Computed values

formula, symmetry, case, functional, remark, result, experiment
HfZrCN, R3m, "(11-20)-oriented surface, 9.8-Å-thick slab", DFT-PBE, -, mean distance to the nearest neighbour 2.208 Å; distance between the film's outermost nuclei 8.139 Å; shortest distance between two atoms 2.135 Å, -
Ru2Al3, I4/mmm, "In-on-Al substitution (next to 9 Al and 5 Ru), substituted fraction x = 1/27", r2SCAN+D3(BJ), -, density of states within about 0.4 eV of the Fermi level 0.282 states/eV per atom, -
AlBN2, Cm, -, SevenNet-0 (machine-learned potential), -, volume 9.2 Å³ per atom, -
TaNbN2, Imm2, "(100)-oriented surface, 5.9-Å-thick slab", DFT-PBE, -, mean distance to the nearest neighbour 2.115 Å; distance between the film's outermost nuclei 4.268 Å; shortest distance between two atoms 2.050 Å, -
MgCdZn2S4, P3m1, -, PET-MAD-S 1.6 (machine-learned potential), -, lowest optical phonon at the zone centre (negative if imaginary) 40.05 cm⁻¹, -
BaTeS2, P-421m, -, SevenNet-0 (machine-learned potential), -, energy of formation -1.06 eV per atom, -
Rh, Fm-3m, "(311)-oriented surface, 4.6-Å-thick slab", DFT-PBE, -, work function 5.09 eV, Rh (Fm-3m): work function 4.98 eV (thermionic emission)
TaSi2, Fddd, "(001)-oriented surface, 8.7-Å-thick slab", DFT-PBEsol, -, density of states within about 0.2 eV of the Fermi level 0.760 states/eV per atom, -
Cu2O, Pn-3m, "neutral F interstitial, 24-atom cell", MS2, -, largest spin moment on one atom 0.162 μB, -
InGaAl2O6, Cm, -, DFT-PBEsol, -, energy of formation -2.41 eV per atom, -
γ-TiCu, -, "(001)-oriented surface, 11.8-Å-thick slab", EAM (force field), -, surface energy 1.81 J/m², -
Sc2TiSiO7, Cm, -, SevenNet-0+D3(BJ) (machine-learned potential), without LO-TO splitting, top optical phonon 966 cm⁻¹, -
Mo, -, "(001) film, about 8 Å thick, with W for the outermost Mo", DFT-PBEsol, -, density of states within about 0.2 eV of the Fermi level 1.305 states/eV per atom, -
Ge2Si, I4/mmm, "sheet, 4 layers", rev-vdW-DF2, -, mean distance to the nearest neighbour 2.711 Å; height between the outermost atoms 18.83 Å; mean spacing of the layers 5.311 Å, -
Ga2PAs, C2/m, "(001)-oriented surface, 20.0-Å-thick slab", DFT (LDA), doubtful: it includes the strain energy of another functional's geometry, surface energy 1.08 J/m², -
Na2LiSn, P63/mmc, -, DFT-PBE, -, density of states within about 0.2 eV of the Fermi level 0.744 states/eV per atom; shear modulus (Hill average) 7.45 GPa; Young's modulus (Hill average) 19.66 GPa; elastic constant C11 27.21 GPa; elastic constant C12 16.93 GPa; elastic constant C13 11.18 GPa, -
Ti2Nb2CN3, I4/mmm, "O substituting for N (next to 2 Nb and 4 Ti), 1 in 12", SevenNet-l3i5 (machine-learned potential), -, substitution energy -1.36 eV, -
CoNiSi4, P4/nmm, "(100)-oriented surface, 7.5-Å-thick slab", DFT (LDA), doubtful: it includes the strain energy of another functional's geometry, surface energy 1.88 J/m², -
TiMo2TaS8, Pmm2, "neutral S on the Mo site (site 1 of 2), 24-atom supercell, elemental reference states", PBE+D3(BJ), -, defect formation energy 4.04 eV, -
theta-Al2O3, -, "(100)-oriented surface, 5.8-Å-thick slab", DFT-PBE, -, surface energy 0.56 J/m², Al2O3 (phase not stated): mean surface energy 0.905 J/m² (polycrystal)
MoSTe, R3m, "atomically thin sheet, 2-layer", DFT (LDA), doubtful, work function 3.55 eV, -
Ti4C3N, R-3m, -, DFT-PBEsol, -, density of states within about 0.4 eV of the Fermi level 0.214 states/eV per atom, -
CoAs, Pnma, "(010)-oriented surface, 5.2-Å-thick slab", DFT-PBE, -, calculated band gap 0.00 eV, "bulk CoAs (Pnma): band gap 0 eV (a metal, no gap)"
Li4SrSe2I2, P4/mmm, "neutral I vacancy (8-fold site), calculated in a cell of 36 atoms", DFT (r2SCAN), -, net spin moment of the cell 1 μB; largest spin moment on one atom 0.009 μB, -
GeSe2, P-3m1, "atomically thin sheet, 4-layer", PBE+D3(BJ), -, work function 5.54 eV, -
cubic SrSi2, -, "Ge-on-Si substitution, substituted fraction x = 1/16", DFT (r2SCAN), -, substitution energy -0.12 eV, -
NiGe, Pmmn, "(010) surface, 6.7 Å film", DFT-PBEsol, -, work function 4.45 eV, -
Si2CGe, P3m1, "(11-20)-oriented surface, 3.5-Å-thick slab", RPBE, -, electron affinity 4.04 eV, -
beta-BaZn2As2, I4/mmm, "(101)-oriented surface, 7.8-Å-thick slab", DFT-PBE, -, electron affinity 3.49 eV, -
Pb4SnSe5, I4/mmm, -, DFT (LDA), -, energy of formation -0.51 eV per atom, -
CaF2-type PtAl2, -, "(111)-oriented surface, 10.2-Å-thick slab", DFT-PBE, -, work function 4.19 eV, -
YNbSe4, P2/m, "sheet, 2 layers", PBE+D3(BJ), -, cleavage energy 0.52 J/m², -